Calculated properties

According to PBE+D3(BJ), Zr2Se3S (Cm) has a calculated electronic band gap of 0.2 eV. In the lab, CrAs (Pnma) shows a volume of 15.57 Å³/atom (diffraction). At the CHGNet 0.3.0 (machine-learned potential) level, CrAs (Pnma) shows a mean atomic volume of 15 Å³/atom. According to DFT-r2SCAN, neutral Si on the Ti site in titanium silicide (TiSi) (#65) (32-atom cell, Ti-rich growth conditions) has a defect formation enthalpy ΔH<sub>f</sub> of 2.6 eV. According to DFT (LDA), the (11-20) surface of AlCu (P-6m2) (7.0 Å film) has a WF of 4.2 eV. At the DFT-r2SCAN level, N substituting for C (next to 3 Si and 1 Ta) in TaWSi2C4 (P3m1) (1 in 16) shows an electronic DOS in a window of about ±0.4 eV centered on the Fermi energy of 0.345 states/eV per atom. According to PET-OMat-S+D3(BJ) (machine-learned potential), Zn<sub>5</sub>S<sub>2</sub>SeTe<sub>2</sub> (#44) has a heat of formation of -0.6 eV per atom. According to DFT (LDA), a (11-20) slab of In<sub>2</sub>GaAsSb<sub>2</sub> (#156) (film thickness 4.5 Å) (remark: doubtful: it includes the strain energy of another functional's geometry) has a surface energy γ of 0.5 J m-2. At the PBE0@PBE level, a freestanding sheet of tin zinc telluride (SnZnTe<sub>2</sub>) (#160) (1-layer-thick film) shows a calculated electronic band gap of 2.5 eV.